Calculations on rock-salt europium(II) sulfide (space group #225) with rVV10 (remark: the same as without the splitting, since it is a metal in rVV10) yield a highest phonon frequency as q → 0 including the nonanalytic term of 207 cm^-1. In the lab, it shows a zone-centre LO phonon of 278 cm⁻¹ (cubic, 2 K, IR measurement). With r²SCAN+rVV10, we obtain for B1 Re3 (space group #63) a V/N of 12 Å^3/atom. In experiments on B1 Re3 (Cmcm), the volume is 12.21 Å³/atom (diffraction). Calculations on C15 TaCo2 (space group #227) with BEEF-vdW yield a unit-cell parameter a of 6.748 Å. When TaCo2 (Fd-3m) is measured, a = 6.72 Å (β, C15 Cu2Mg type, high-temperature phase). Calculations on ScAu2 (space group I4/mmm) with vdW-DF-cx yield a V/N of 18 Å^3/atom. With revTPSS, we obtain for CaCl2-type CaBr2 (space group Pnnm) a unit-cell parameter a of 6.646 Å, a b of 6.926 Å and a unit-cell parameter c of 4.370 Å. When it is measured, a = 6.584, b = 6.871, c = 4.342 Å (diffraction, on the paper's own axes). Calculations on demicheleite-(Cl) (bismuth sulfide chloride) (r2SCAN+rVV10 optimized structure) with G₀W₀@r²SCAN yield a computed min. direct gap of 2.91 eV. Experimentally, BiSCl (Pnma) has a band gap of 1.89 eV (experimental value quoted from Springer Materials). With r²SCAN, we obtain for Cu1 Se2 Tl1 (space group #122) a V/N of 26 Å^3/atom. In experiments on it, the volume is 24.81 Å³/atom (diffraction). With RPBE, we obtain for fcc metallic lead an elastic tensor component C33 of 42.4 GPa, an elastic tensor component C44 of 15.2 GPa and an elastic tensor component C66 of 15.2 GPa. Measurements on it find a C44 of 14.9 GPa (single crystal, 298 K, adiabatic). With GGA-PBEsol, we obtain for Co2Al5 (space group P63/mmc) a heat of formation of -0.5 eV per atom. Experiment gives it a formation enthalpy of -290 kJ/mol (experimental value quoted from de Boer et al.). With vdW-DF3-opt2, we obtain for Li2In2SiSe6 (space group Cc) a V/N of 25 Å^3/atom. Experimentally, it has a volume of 25.07 Å³/atom (296 K, diffraction). Calculations on Mo1 O7 Te1 Zn2 (space group #4) with GGA-PBEsol yield a V/N of 14 Å^3/atom. In the lab, Mo1 O7 Te1 Zn2 (P21) shows a volume of 14.14 Å³/atom (293 K, diffraction). With rev-vdW-DF2, we obtain for rock-salt AgF (space group Fm-3m) (remark: the same as without the splitting, since it is a metal in rev-vdW-DF2) a highest phonon frequency as q → 0 including the nonanalytic term of 182 cm^-1. In experiments on AgF (Fm-3m), the zone-centre LO phonon is 9.6 THz (NaCl structure).